Calculated properties

| Formula | Symmetry | System | expt. | Theory | Remark | Result |
|---|---|---|---|---|---|---|
| monoclinic Ba2 La1 O6 Ta1 | C2/m | biaxially strained by -2% in the (001) plane | - | r2SCAN meta-GGA | - | lowest ω_opt(Γ) (< 0 if imaginary) 84.34 1/cm; direction-averaged optical dielectric constant 4.337; direction-averaged n(0) 2.083 |
| CsCa2InCl6 | R3 | - | - | DFT (PBEsol) | - | mean atomic volume 30.0 Å³/atom |
| MnP-type nickel monosilicide | Pnma | - | NiSi (Pnma): highest zone-centre phonon = 398 cm⁻¹ (film, Raman scattering at room temperature) | GFN1-xTB (tight binding) | doubtful: it relaxed to a cell whose proportions differ from the given one's by over 8%; without LO-TO splitting | top zone-centre optical mode 290 1/cm |
| antiperovskite Ca3AuN | - | -1.2% strain applied along the [001] axis | unstrained Ca3AuN (Pm-3m): volume = 22.42 Å³/atom (diffraction) | MS-PBEl | - | mean atomic volume 23.0 Å³/atom |